With r2SCAN, we obtain for ZrTi₂PtO in I4/mcm, No. 140 a room-temperature resistivity of 56.3 μΩ·cm. Calculations on CoCu2In in P4/mmm with PBEsol yield a room-temperature resistivity of 10.7 μΩ·cm. Calculations on fcc Cu (under uniaxial strain of -2% in the [001] direction) with PBEsol yield a room-temperature resistivity of 1.6 μΩ·cm. Experimentally, unstrained Cu (Fm-3m) has a resistivity of 1.678 μΩ cm (polycrystal, 293 K, handbook value). Calculations on Ca₂RuN₂ in I4/mmm, No. 139 with PBEsol yield a room-temperature resistivity of 33.1 μΩ·cm. Calculations on BaGaSi in P6̄m2, No. 187 with r2SCAN (remark: doubtful) yield a room-temperature resistivity of 127.4 μΩ·cm. Calculations on Mo3Pt2Cu3 in P-4m2 with PBEsol yield a room-temperature resistivity of 32.2 μΩ·cm. Calculations on TaIr in Cmcm, No. 63 with PBEsol yield a room-temperature resistivity of 26.3 μΩ·cm. With PBEsol, we obtain for Ag₃CuAu₂Sn₂ in Amm2, No. 38 (constrained to the Ag₃CuNi₂Sn₂ lattice) a room-temperature resistivity of 7.8 μΩ·cm. With PBEsol, we obtain for Mo₄V₂C₃ in P31m, No. 157 a room-temperature resistivity of 11.6 μΩ·cm. With PBEsol, we obtain for MgIr₂In in P4/mmm, No. 123 a room-temperature resistivity of 3.6 μΩ·cm. Calculations on NbV2Pd3 in P4/mmm with r2SCAN yield a room-temperature resistivity of 22.1 μΩ·cm. With PBEsol, we obtain for ZrNi4Ag in F-43m (+2.4% biaxial strain in the (001) plane, other dimensions held) a room-temperature resistivity of 15.2 μΩ·cm. With PBEsol, we obtain for rock-salt TaC (shear strain of +1.5% between the [001] and [110] directions) a room-temperature resistivity of 15.1 μΩ·cm. Measurements on unstrained TaC (cubic face-centered, Fm-3m) find a resistivity of 24 μΩ cm. With PBEsol, we obtain for V₂ZnN in R3̄m, No. 166 a room-temperature resistivity of 16.6 μΩ·cm. Calculations on RuAl₅ in P6̄2m, No. 189 with r2SCAN yield a room-temperature resistivity of 36.2 μΩ·cm. With r2SCAN, we obtain for Nb4RuAlN2 in P-6m2 a room-temperature resistivity of 86.7 μΩ·cm. With PBEsol, we obtain for CuO in P42/mmc (+1.2% uniaxial strain along [001]) a room-temperature resistivity of 32.5 μΩ·cm. With r2SCAN, we obtain for IrCu in P4/nmm, No. 129 (constrained to the AgCu lattice) a room-temperature resistivity of 27.0 μΩ·cm. Calculations on ZnAg₅ in P4/mmm, No. 123 with PBEsol yield a room-temperature resistivity of 3.1 μΩ·cm. With PBEsol, we obtain for PtAl₆Si₂ in P6̄2m, No. 189 a room-temperature resistivity of 19.6 μΩ·cm. With PBEsol, we obtain for Ti₄AgAl₅ in P4/mmm, No. 123 a room-temperature resistivity of 29.4 μΩ·cm. With PBEsol, we obtain for Zr₃HfCN₃ in I4mm, No. 107 a room-temperature resistivity of 13.3 μΩ·cm. With PBEsol, we obtain for Zr5RuAl4 in P4/mmm a room-temperature resistivity of 62.2 μΩ·cm. With r2SCAN, we obtain for TaW₂MoP₄ in C2, No. 5 a room-temperature resistivity of 19.9 μΩ·cm.